Compound & Symmetry & experimental value & Functional & Atomic volume [Å³ per atom] \\
\hline
tetragonal Hf4Si3As5 & P-42m, #111 & - & r2SCAN & 17.8 \\
Ni16Nb6Si7 G phase & - & - & r2SCAN & 12.0 \\
rhombohedral Rb6OSeF2 & R-3, #148 & - & r2SCAN & 34.6 \\
monoclinic GaTa4SiB4 & P2/c, #13 & - & r2SCAN & 11.7 \\
trigonal AuNb2TaC2S & P3m1, #156 & - & r2SCAN & 14.3 \\
tetragonal RuFe3Zr4Ge4 & P-42m, #111 & - & r2SCAN & 16.5 \\
monoclinic GaPbF7 & P21/c, #14 & - & r2SCAN+rVV10 & 12.3 \\
hexagonal PtBa & P63/mmc, #194 & volume = 30.01 Å³/atom (293 K, diffraction) & r2SCAN+rVV10 & 29.9 \\